First-principles data

Experimentally, NiMn (P4/mmm) has a volume of 11.89 Å³/atom (diffraction). With r²SCAN+rVV10, we obtain for CuAu-I-type NiMn a volume of 12.3 Å³/atom.
Calculations on a neutral H interstitial in antifluorite Li2S in Fm-3m (48-atom cell) with DFT-PBEsol yield a largest shift of a host atom of 0.029 Å.
With PBEsol+D3(BJ), we obtain for a neutral Se-on-Ge antisite in GeSe2 in I-42d (30-atom cell, Ge-rich) (remark: doubtful: it includes the strain energy of another functional's geometry) a formation energy of 2.32 eV.
Calculations on Cd₂HgSSe₂ in I-4m2 with TASK yield an electron effective mass of 0.12 m_e.
Calculations on a Sn dopant on an In site (site 1 of 2) in ordered Hf₀.₅Ti₀.₅NiCuIn in P-4m2 (1/8 substitution) with hybrid DFT (HSE06) yield a density of states within about 0.4 eV of the Fermi level of 0.285 states/eV per atom.
With DFT (r2SCAN), we obtain for a Ni dopant on a Co site in TiCo₄Pt in F-43m (1/16 substitution) (remark: doubtful) a lattice constant a of 6.663 Å, a mean distance from the doped site to its 6 nearest neighbours of 2.372 Å and a change in volume per atom of -0.102 %.
Calculations on a neutral W vacancy (site 3 of 3) in TaVW₄Mo₂ in P-4m2 (32-atom simulation cell, with respect to the elemental phases) with DFT (r2SCAN) yield a formation energy of 4.06 eV.
With MEAM (force field), we obtain for the Co₃Ni (11-20) surface in R-3m (slab thickness = 7.3 Å) a surface energy of 2.04 J/m2.
Calculations on a Zn dopant on a Co site in NbCoB₂ in Pnma (1/8 substitution) with DFT-PBEsol yield a substitution energy of 1.52 eV.
Calculations on a neutral Cu vacancy in CuSnBi in F-43m (24-atom simulation cell, with respect to the elemental phases) with hybrid DFT (HSE06) (remark: doubtful: it includes the strain energy of another functional's geometry) yield a formation energy of 0.09 eV.
With DFT (LDA), we obtain for a (100) slab of RbIn₄I₅ (thickness ≈ 11 Å, indexed as {310} in the underlying cubic cell, Li substituted for the outermost In) an electron affinity of 2.76 eV.
Calculations on the ordered Mg₁.₅Zn₀.₅Au (101) surface in P4/mmm (slab thickness = 9.4 Å) with hybrid DFT (HSE06) yield a density of states within about 0.2 eV of the Fermi level of 0.333 states/eV per atom.
With DFT-PBEsol, we obtain for Cd5S2Se2Te in Cm a hole mass (harmonic mean over directions) of 0.160 m_e, a shear modulus (Hill average) of 15.89 GPa, a Young's modulus (Hill average) of 43.29 GPa, a Poisson's ratio (Hill average) of 0.362 and a longitudinal speed of sound in a polycrystal of 3.671 km/s.
With DFT-PBEsol, we obtain for LiLuSTe in P3m1 an elastic Debye temperature of 188.4 K.
Calculations on CuInGeSe₄ in C2 with PET-OMAD-S (machine-learned potential) yield a volume of 24.9 Å³/atom.
With DFT-PBEsol, we obtain for Au substituting for Al in Pt3Al in I4/mcm (1 in 8) a substitution energy of 3.54 eV.